Computed values

Crystal & Space group & Case & Functional & Remark & Result & lab value \\
\hline
CsCl-type ZnAu & - & (110) face, 13.5 Å thick layer & GGA-PBEsol & - & mean density of states in a window of roughly ±0.2 eV centred on E$_{F}$ 0.313 states/eV per atom & - \\
Zr3Ga2 & P4/mbm & (100) surface, 3.6 Å film & GGA-PBE & - & mean density of states in a window of roughly ±0.2 eV centred on E$_{F}$ 1.524 states/eV per atom & - \\
Au$_{5}$Sb & R32, no. 155 & Sb$_{Au}^{0}$ center (next to 9 Au and 3 Sb), cell size N$_{atoms}$ = 24 & GGA-PBE & doubtful & mean density of states in a window of roughly ±0.4 eV centred on E$_{F}$ 0.307 states/eV per atom & - \\
CuC$_{2}$N$_{2}$S$_{2}$ & P$\bar{1}$, no. 2 & nanosheet, 1-layer-thick film & PBE+D3(BJ) & not the ground state & cleavage energy E$_{cl}$ 0.23 J/m^2 & - \\
ferroelectric LiTaO3 & R3c & neutral Ta vacancy, 40-atom cell & GGA-PBEsol & - & net spin magnetic moment per cell 5 μ_B; maximum local spin moment 0.638 μ_B & - \\
ordered Ta$_{0.5}$Nb$_{0.5}$N & P$\bar{6}$m2, no. 187 & (11$\bar{2}$0) face, 5.8 Å thick layer & GGA-PBE & doubtful: it includes the strain energy of another functional's geometry & E$_{surf}$ 3.02 J/m^2 & - \\
WHfN$_{2}$ & P$\bar{6}$m2, no. 187 & (11$\bar{2}$0) face, 5.8 Å thick layer & vdW-DF-cx & doubtful: it includes the strain energy of another functional's geometry & E$_{surf}$ 3.03 J/m^2 & - \\
PtCu & P4mm & - & GGA-PBE & - & mean density of states in a window of roughly ±0.2 eV centred on E$_{F}$ 0.740 states/eV per atom & - \\
Hf5ZrN6 & C2/m & (100) surface, 13.5 Å film & MACE-MPA-0 (machine-learned potential) & - & E$_{surf}$ 1.41 J/m^2 & - \\
ordered MoS$_{0.5}$Se$_{1.5}$ & P$\bar{6}$m2, no. 187 & Cl$_{S}$ center, 1/6 substitution & LDA & doubtful: it includes the strain energy of another functional's geometry & energy of substitution 1.17 eV & - \\
HfSiSe & P4/nmm & - & PET-OMat-S (machine-learned potential) & - & volume per atom 18.4 A^3/atom & volume 18.27 Å³/atom (diffraction) \\
W$_{2}$C & Pbcn, no. 60 & - & GGA-PBEsol & - & enthalpy of formation -0.10 eV atom⁻¹ & W2C (phase not stated): formation enthalpy -6.3 kcal/mol (298 K, combustion calorimetry) \\